Calculated properties

formula; space group; method; average volume per atom [A^3/atom]; lab value
LaNiNH2; P4/mmm; DFT (r2SCAN); 10; -
Rb4NaVWO4F8; #8; r2SCAN+rVV10; 15; -
CdIn2SnN4; #7; r2SCAN+rVV10; 15; -
Mo4PdAuN2; #164; DFT (r2SCAN); 13; -
NaGdTiO4; P-421m; DFT (r2SCAN); 13; -
RbLaF4; #166; r2SCAN+U; 19; RbLaF4 (Pnma): volume = 16.84 Å³/atom (295 K, diffraction)
MoNi4Cu2Pb; #119; DFT (r2SCAN); 14; -
InSiAsO6; #163; DFT (r2SCAN); 10; -